Calculated properties

At the DFT-PBEsol level, orthorhombic Y$_2$InSn (#38) shows a min. optical phonon freq. at Γ (imag. as negative) of 61.21 cm^-1, a λ of 0.327 and an electronic mean free path ℓ at 300 K of 5.888 nm.

According to DFT-HSE06, hexagonal Ti$_4$GePN$_2$ (#187) has a min. optical phonon freq. at Γ (imag. as negative) of 115.6 cm^-1.

According to PET-OMat-S+D3(BJ) (machine-learned potential), BAl4Sb5 (Cm) has a min. optical phonon freq. at Γ (imag. as negative) of 53.00 cm^-1.

According to DFT-PBEsol, InGa3N4 (P3m1) has a min. optical phonon freq. at Γ (imag. as negative) of 76.11 cm^-1, a lattice thermal conductivity at 300 K, averaged over x, y and z of 83.87 W m-1 K-1, a lattice contribution to the thermal conductivity normal to the c axis at 300 K of 97.72 W m-1 K-1 and an average κ$_L$ at 300 K (isotopically pure) of 94.80 W m-1 K-1. Experiment gives In0.25Ga0.75N (alloy, P63mc) a thermal conductivity of 2.8 W/(m K) (film, 608 nm, 295 K, time-domain thermoreflectance).

According to PET-OMat-S (machine-learned potential), trigonal BaNaMg$_2$In$_2$ (#164) has a min. optical phonon freq. at Γ (imag. as negative) of 54.10 cm^-1.

According to DFT-r2SCAN, trigonal Li$_2$TeF$_6$ (#162) has a min. optical phonon freq. at Γ (imag. as negative) of -65.05 cm^-1.

According to DFT-PBEsol, rhombohedral BaScSe$_2$ (#166) has a min. optical phonon freq. at Γ (imag. as negative) of 105.7 cm^-1, a 300 K lattice-scattering resistivity in the basal plane of 23.56 uOhm cm, a ρ$_c$ (phonon-limited, 300 K) of 26.20 uOhm cm, a λ of 0.287 and an electronic mean free path ℓ at 300 K of 7.700 nm.

According to DFT-PBEsol, tetragonal B$_4$NAs$_2$Sb (#121) (pressure: 0.5 GPa) has a min. optical phonon freq. at Γ (imag. as negative) of 184.9 cm^-1.